First-principles data

Compound & Symmetry & Case & Method & Remark & Enthalpy of formation [eV/atom] & lab value \\
\hline
Ti$_{3}$Hf$_{2}$CN$_{4}$ & C2/m & - & LDA & - & -1.94 & - \\
Zn$_{3}$CdTe$_{4}$ & P3m1 & - & PBEsol & doubtful: it includes the strain energy of another functional's geometry & -0.36 & - \\
FeCdSSe & Cm & - & SevenNet-l3i5 (machine-learned potential) & doubtful & -0.32 & - \\
cubic perovskite TiPbO$_{3}$ & - & - & PBEsol & - & -2.40 & TiPbO3 (P4mm): formation enthalpy -1194 kJ/mol (298 K, Kubaschewski's thermochemical tables) \\
TaTi & Pm-3m & - & PBE & - & 0.12 & - \\
Pb2SSe & Fd-3m & - & PET-OMAD-S (machine-learned potential) & - & -0.54 & - \\
Ag2TaNbO6 & R3 & - & PBE & - & -1.93 & - \\
Cu$_{2}$CoPt & R3m & - & PBEsol & - & 0.04 & - \\
HfGeSiO$_{6}$ & P2 & - & PBE & doubtful: it includes the strain energy of another functional's geometry & -2.51 & - \\
TlCo$_{3}$N & Pm-3m & ferromagnetic configuration & r2SCAN & - & 0.21 & - \\
NbTiCN & P4/mmm & - & MACE-MPA-0 (machine-learned potential) & - & -1.12 & - \\
Cd$_{3}$Se$_{2}$Te & P3m1 & P3m1 chemical order, 17% hetero-pairs & r2SCAN+D4 & doubtful: it includes the strain energy of another functional's geometry & -0.65 & - \\